DFT results

Crystal & Space group & System & experiment & Method & Result \\
\hline
SnMoS2Se2 & C2/m & with the lattice vectors of HfSnS2Se2 & - & LDA & density of states within about 0.2 eV of the Fermi energy 0.407 states/eV per atom \\
NbTaSc2O8 & P2 & - & - & SevenNet-l3i5 (machine-learned potential) & GH 63.94 GPa; E_VRH 170.4 GPa; isotropic Poisson ratio (VRH) 0.332; speed of sound (longitudinal, polycrystalline) 6.711 km/s; shear sound speed (polycrystalline) 3.364 km/s; θD from the mean sound velocity 490.1 K \\
TiS & P-6m2 & under 8 GPa pressure & TiS (R-3m) at ambient pressure: volume 14.86 Å³/atom (diffraction) & LAK & average volume per atom 14.5 A^3/atom \\
Al4CoCdO8 & F-43m & with the lattice vectors of CoCuAl4O8 & - & r2SCAN & maximum atom-resolved spin moment 2.522 μ_B \\